crystal & space group & case & theory & calculated band gap [eV] & experiment \\
\hline
CaCu3Si3GeO12 & R-3 & - & B3LYP & 4.1 & - \\
Hg3STe2 & Imm2 & (010) surface plane, film 6.7 angstroms in thickness & HSEsol & 1.5 & - \\
SrCuNiF6 & C2 & (100) surface, 8.1 Å film & HSE06 & 4.2 & - \\
VTiZr6N2 & Cm & - & r2SCAN & 0.0 & - \\
Al2GaAs3 & P6_3mc & (10-10) surface plane, film 6.9 angstroms in thickness & GW (G0W0 from r2SCAN) & 2.5 & - \\
orthorhombic Mo2C & - & (110) surface plane, film 3.7 angstroms in thickness & HSE06 & 0.0 & bulk Mo2C (Pbcn): band gap = 0 eV (a metal, no gap) \\
ScInAl & - & (11-20) film, about 14 Å thick & HISS & 0.0 & - \\
Ta2Mg2O7 & P-1 & - & HSE06 & 5.5 & - \\